DFT results

At the r2SCAN meta-GGA level, HfRh6Al5 in Cmmm shows a V/N of 13.9 Å^3/atom.

According to r2SCAN+rVV10, BaAuSbTe3 in P2_1/m has a V/N of 32.9 Å^3/atom.

At the r2SCAN+rVV10 level, C7H8ClN3O4S2 in P21 shows a V/N of 11.3 Å^3/atom.

At the r2SCAN meta-GGA level, Cu2InSe2S in Cc shows a V/N of 21.8 Å^3/atom.

At the r2SCAN+rVV10 level, CaTe2F10 in C2/c shows a V/N of 13.6 Å^3/atom.

At the r2SCAN meta-GGA level, W13Mo3 in Amm2 shows a V/N of 15.9 Å^3/atom.

At the r2SCAN meta-GGA level, WCo5 in P-62m shows a V/N of 11.3 Å^3/atom.

At the r2SCAN meta-GGA level, SrCa2 in P4/nmm shows a V/N of 47.4 Å^3/atom.

According to r2SCAN+rVV10, CsICl3 in I4/mmm has a V/N of 38.7 Å^3/atom.

At the r2SCAN meta-GGA level, Ag2HfF6 in P4_2/mnm shows a V/N of 16.7 Å^3/atom.

At the r2SCAN+U level, SrNbV2O8 in P-3m1 shows a V/N of 15.2 Å^3/atom.

According to r2SCAN+rVV10, Tl3Mn2CrTe6 in C2/m has a V/N of 28.2 Å^3/atom.

At the r2SCAN meta-GGA level, Ti6IrSb in Pm-3 shows a V/N of 16.6 Å^3/atom.

According to r2SCAN meta-GGA, K2MgHF3 in Immm has a V/N of 14.6 Å^3/atom.

At the r2SCAN meta-GGA level, Na4MgIn3 in P-4m2 shows a V/N of 24.9 Å^3/atom.

According to r2SCAN meta-GGA, TlFeCrS3 in P2_1/m has a V/N of 21.0 Å^3/atom.

According to r2SCAN+U, Rb2FeF4 in I4/mmm has a V/N of 17.4 Å^3/atom.

According to r2SCAN meta-GGA, Co2Sn3 in C2/c has a V/N of 19.0 Å^3/atom.

At the r2SCAN meta-GGA level, AgBi2CuO2S2 in P-4m2 shows a V/N of 17.0 Å^3/atom.

At the r2SCAN meta-GGA level, TlLa5S8 in I-4 shows a V/N of 24.7 Å^3/atom.

According to r2SCAN+U+rVV10, thallium iron trichloride in C2/m has a V/N of 27.5 Å^3/atom.

According to r2SCAN meta-GGA, CoCrTe6 in R-3 has a V/N of 25.4 Å^3/atom.

At the r2SCAN+rVV10 level, Sr2ZnBiAs in P2_1/m shows a V/N of 31.5 Å^3/atom.

At the r2SCAN meta-GGA level, Ca2IrZn2 in C2/m shows a V/N of 22.4 Å^3/atom.

As measured, IrPdB (Fdd2) has a volume of 12.26 Å³/atom (diffraction). At the r2SCAN meta-GGA level, IrPdB in P2_1/m shows a V/N of 12.5 Å^3/atom.

According to r2SCAN+rVV10, RbPuSeS in R3m has a V/N of 30.2 Å^3/atom.

When Na3AuO2 (P42/mnm) is measured, the volume is 17.97 Å³/atom (diffraction). At the r2SCAN meta-GGA level, Na3AuO2 in Ibam shows a V/N of 14.5 Å^3/atom.

According to r2SCAN meta-GGA, La2FeZn2Ge4 in I4/mmm has a V/N of 19.9 Å^3/atom.

According to r2SCAN meta-GGA, SrZn4Ge3 in P4/mmm has a V/N of 19.2 Å^3/atom.

According to r2SCAN meta-GGA, TlBiCdF6 in P-31c has a V/N of 20.0 Å^3/atom.

At the r2SCAN meta-GGA level, Li3HF2 in P3m1 shows a V/N of 9.9 Å^3/atom.

At the r2SCAN meta-GGA level, NbV3Mo2 in P4/mmm shows a V/N of 14.8 Å^3/atom.